Calculated properties

- Mo2Ni [I4/mcm]: DFT-r2SCAN calculated band gap 0.00 eV
- Mg3CdO4 [P-6m2]: BEEF-vdW formation energy per atom -2.26 eV/atom
- Sr2CaAu [Amm2]: DFT-r2SCAN formation energy per atom -0.39 eV/atom
- ordered Ga0.25Al0.75P0.75Sb0.25 [Cm], -3% uniaxial strain along [010]: r2SCAN-L calculated smallest direct gap 0.317 eV
- CsO4I [F-43m]: DFT-r2SCAN average volume per atom 24.9 Å³ per atom; vs measured: CsO4I (Pnma): volume 21.20 Å³/atom (diffraction)
- MnAuGa [P63/mmc]: DFT-r2SCAN formation energy per atom -0.27 eV/atom
- BaMgAu2 [R-3m]: DFT-PBEsol lowest q = 0 optical phonon frequency ν_opt (minus sign if imaginary) 68.71 cm⁻¹, phonon-induced electrical resistivity parallel to the basal plane at 300 K 13.47 μΩ·cm, c-axis ρe-ph at 300 K 30.84 μΩ·cm, EPC constant λ 0.350, 300 K electron mean free path 9.816 nm
- Ba2CdH6 [P-3m1]: DFT-PBEsol elastic stiffness constant C13 23.61 GPa, elastic stiffness constant C33 81.41 GPa, elastic stiffness constant C44 33.22 GPa, Voigt-Reuss-Hill Poisson ratio ν_VRH 0.212, polycrystalline longitudinal sound velocity 4.077 km/s, vt (polycrystal) 2.463 km/s
- NaAgS [P63/mmc]: r2SCAN0 calculated smallest direct gap 1.930 eV
- Nb2CSb MAX phase: SevenNet-l3i5 (machine-learned potential) average volume per atom 16.4 Å³ per atom
- Ge3S2Te [P-3m1]: DFT-r2SCAN formation energy per atom -0.07 eV/atom
- BaCu2Sn [R-3m]: WC average volume per atom 24.2 Å³ per atom